When cubic perovskite RbHgF3 (Pm-3m) is calculated with HSE06, on the structure from r²SCAN, the electronic contribution to the relative permittivity at the HSE06 level is 2.52.
We ran DFT-r2SCAN on Y2PdPt (Fm-3m) and found that its V/N is 21.2 Å³/atom.
When CuSrSi (P6₃/mmc) is calculated with DFT-r2SCAN, the formation energy from the elements is -0.39 eV atom⁻¹.
When As₂O₂Cl₆ (P2₁/c) is calculated with r²SCAN+rVV10, the V/N is 23.0 Å³/atom.
When FeCaLiAs₂ (P2₁/c) is calculated with DFT-HSE06, the formation energy from the elements is -0.80 eV atom⁻¹.
When PdRb₂Te₂ (Immm) is calculated with r²SCAN+rVV10, the formation energy from the elements is -0.94 eV atom⁻¹.
We ran r²SCAN+rVV10 on ZrNaRbSe₃ (C2/c) and found that its density is 4.01 g/cm3, its E_compound − E_competing phases is 34 meV/atom and its atomization energy per atom is 4.21 eV atom⁻¹.
We ran DFT-r2SCAN on BiCl₃ (P6₃/m) and found that its density is 4.90 g/cm3, its E_compound − E_competing phases is 27 meV/atom and its atomization energy per atom is 2.67 eV atom⁻¹. Experiment gives BiCl3 (phase not stated) a density of 4.75 g/cm³ (298 K) and a cohesive energy of 2.47 eV per atom (heats of formation).
When Ag₂BrCl (Amm2) is calculated with vdW-DF-cx, the density is 6.25 g/cm3 and the E_compound − E_competing phases is 11 meV/atom.
We ran DFT-r2SCAN on BaGa2Al2 (I4/mmm) and found that its net magnetic moment μ is 0.00 Bohr magnetons per atom.
We ran DFT-r2SCAN on Tc₃UC (Pm-3m) (substrate: MgO(001)) and found that its epitaxial strain on MgO(001) (best simple match) is 1.3 %, its epitaxial strain on MgO(001) at the optimal symmetry-conserving lattice match is 1.3 %, its in-plane strain for the best simple symmetry-conserving match to (001)-oriented MgO is 1.3 % and its minimum matching area on MgO(001) within 2% lattice mismatch is 18 Å².
When β-SnS (Cmcm) is calculated with rev-vdW-DF2, the V/N is 24.1 Å³/atom. Measurements on SnS (Pnma) find a volume of 24.19 Å³/atom (diffraction).